Simulation summary

According to PBE+D3(BJ), 1T-PtSe2 in P-3m1 (-2.4% uniaxial strain along [1-100]) has a cell volume per atom of 19.7 Å3/atom. When unstrained PtSe2 (P-3m1) is measured, the volume is 20.18 Å³/atom (diffraction). At the rev-vdW-DF2 level, SCl6 (sulfur hexachloride) in Im-3m shows a cell volume per atom of 25.3 Å3/atom. At the r2SCAN level, titanium molybdenum nitride (Ti3MoN2) in Imm2 ((100) plane strained biaxially by -2%) shows a cell volume per atom of 12.2 Å3/atom. According to r²SCAN+rVV10, 1T-platinum ditelluride has a cell volume per atom of 25.0 Å3/atom. In the lab, it shows a volume of 24.43 Å³/atom (diffraction). At the PBEsol level, NbTi3Si2Ge2 in Pmmm shows a cell volume per atom of 15.2 Å3/atom. According to GFN1-xTB (tight binding), ordered Sn0.125Ge0.125Si0.75 in P-42m (at 1.5 gigapascals) has a cell volume per atom of 22.9 Å3/atom. At the r2SCAN level, Hf4CoIr3Sb4 in P-43m shows a cell volume per atom of 20.2 Å3/atom. According to PET-OMat-S (machine-learned potential), CoCuAl2 intermetallic in Pmc2_1 has a cell volume per atom of 12.7 Å3/atom. At the LDA level, potassium tantalum niobium oxide (K2TaNbO6) in P4/mmm shows a cell volume per atom of 12.4 Å3/atom. According to PBEsol, SbO2 (antimony dioxide) in I4_1/amd has a cell volume per atom of 15.5 Å3/atom. Experiment gives SbO2 (Pna21) a volume of 12.81 Å³/atom (diffraction). At the rev-vdW-DF2 level, 6H-carborundum in P6_3mc (initialized in form 1 of P63mc) shows a cell volume per atom of 10.4 Å3/atom. Experiment gives SiC (P63mc) a volume of 10.36 Å³/atom (6-layer polytype, diffraction). At the PBEsol level, PbHf2SiO8 in P3m1 shows a cell volume per atom of 27.0 Å3/atom. At the PET-OMAD-S (machine-learned potential) level, molybdenum chromium oxide (MoCrO6) in Amm2 ((001) plane strained biaxially by +3.6%) shows a cell volume per atom of 14.2 Å3/atom. At the PET-OMAD-S (machine-learned potential) level, lithium zinc tin sulfide (Li2ZnSnS4) in I-42m (under uniaxial strain of -0.75% in the [100] direction) shows a cell volume per atom of 20.7 Å3/atom. According to MACE-MPA-0 (machine-learned potential), lead zirconium tin oxide (Pb2ZrSnO6) in I4mm ((001) plane strained biaxially by +1%) has a cell volume per atom of 14.9 Å3/atom. According to PBE+D3(BJ), Pt3SSe5 in P3m1 ((0001) plane strained biaxially by +3%) has a cell volume per atom of 19.6 Å3/atom.